Simulation summary

Formula & Symmetry & System & Theory & Remark & Result & measured \\
\hline
AuBO2 & Fmmm & - & r2SCAN & - & E_form -1.45 eV atom⁻¹ & - \\
Sn2PtS4Se2 & P3m1 & - & LDA & - & average volume per atom 21.0 A^3/atom & - \\
SrGaAlTe4 & P4/nbm & - & PBEsol & - & average volume per atom 31.7 A^3/atom & - \\
AgAlSe2 & R-3m & - & evGW0@r2SCAN & - & calculated band gap Eg 2.15 eV & AgAlSe2 (I-42d): band gap = 2.55 eV \\
1T-SnSe2 & P-3m1 & +1.5% biaxial strain in the (0001) plane & evGW0@r2SCAN & - & calculated smallest valence-to-conduction band gap at the same k-point 1.612 eV & unstrained SnSe2 (CdI2 type (C6), P-3m1): smallest direct gap = 1.62 eV (direct transition, optical absorption) \\
K2AuLiS2 & C2/m & - & r2SCAN & - & average volume per atom 28.8 A^3/atom & - \\
zincblende CdTe & - & +1.5% uniaxial strain along [110] & PET-OMat-S (machine-learned potential) & - & average volume per atom 36.6 A^3/atom & unstrained CdTe (F-43m): volume = 34.01 Å³/atom (diffraction) \\
ordered Mg0.5Cd1.5SnO4 & R-3m & - & PBEsol & - & K0 142 GPa & - \\
ordered Mg0.4Cd0.4Zn0.2Se & I-4m2 & - & PET-MAD-S 1.6 (machine-learned potential) & - & K0 50 GPa & - \\
RhPt3 & Pm-3m & - & PBEsol & doubtful & mean Fermi velocity ⟨vF⟩ 3.204 10⁵ m/s & - \\
HfNb3C4 & Pm-3m & - & OFR2 & - & E_form -0.82 eV atom⁻¹ & - \\
ordered GaP0.25As0.75 & P-4m2 & - & HSE06 & - & calculated band gap Eg 1.72 eV & GaP0.25As0.75 (alloy, F-43m): band gap = 1.72 eV (film, photoluminescence) \\